First-principles data

r²SCAN+rVV10 gives Sr10Sb4O3 [I4/mmm] a ρ_calc of 4.94 g/cm3, an E_compound − E_competing phases of 79 meV per atom, a crystal binding energy relative to isolated atoms of 4.10 eV per atom and a N(E_F) of 0.36 per eV per atom.
r²SCAN+U gives γ-CuMoO4 [P-1] a mean atomic volume of 12.8 Å³/atom. In experiments on it, the volume is 12.68 Å³/atom (diffraction).
r²SCAN+rVV10 with the gap of HSE06, with independent particles predicts that Au3Bi4La3 [I-43d, no. 220] has a largest principal refractive index in the long-wavelength limit of 5.08 and an effective single-oscillator energy of 2.0 eV.
HSE06 gives ferropseudobrookite (ferrous dititanate) (temperature: 300) (remark: without scattering by spins) a lattice thermal conductivity along the most conductive direction at 300 K from the Boltzmann transport equation with HSE06 of 7.96 W/m·K, an average isotopically pure lattice thermal conductivity at 300 K (BTE, HSE06) of 7.26 W/m·K, a BTE-calculated a-axis lattice thermal conductivity κ_L at T = 300 K at the HSE06 level of 7.96 W/m·K, a b-axis lattice thermal conductivity at 300 K (HSE06, phonon BTE) of 6.96 W/m·K and a HSE06 lattice thermal conductivity κ_lat in the c direction at 300 K from the phonon Boltzmann equation of 6.82 W/m·K.
r²SCAN+U predicts that CaCr2O6 [C2/m] has a ρ_calc of 3.79 g/cm3 and an E_compound − E_competing phases of 191 meV per atom.
r²SCAN, from the optical spectrum gives ordered V5Ge1.5Si1.5 [Fmm2, no. 42] (wavelength: 800, thickness: 10) a Drude plasma frequency of 1.57 eV.
r2SCAN gives CaPbO3 [Pnma] a mean atomic volume of 13.7 Å³/atom.
r2SCAN gives Pt2Ta [Cmcm, no. 63] a K_0 of 265 GPa.
r2SCAN gives HfMn3 [P3m1, no. 156] a K_0 of 83 GPa.
derived from AMSET without the carriers' screening of phonons (r²SCAN's bands fitted to HSE06's, with spin-orbit coupling), and from the phonons' Boltzmann equation (r²SCAN+rVV10) predicts that ordered MgSe0.2S0.8 [I4/m, no. 87] (temperature: 600, bands: hse06, carriers: electrons, doping: 19) has a ZT_max (n-type, T = 600 K, κ_ph scaled from 300 K) of 0.108.
r²SCAN+rVV10 gives a (0001) slab of Cl2Dy2Ge [R-3m, no. 166] (remark: 4f levels left out) an ionization potential of 4.41 eV.
G₀W₀@r²SCAN gives zeta-N3Ti4 a τ_e at 2 eV (G₀W₀) of 4.2 fs, a single-shot GW inelastic MFP of excited electrons at 2 eV of 1.0 nm, a single-shot GW inelastic MFP of excited electrons at 5 eV of 0.3 nm, a hot-hole lifetime at 2 eV (G0W0) of 2.6 fs and a hole λ_inel (2 eV, G₀W₀) of 0.8 nm.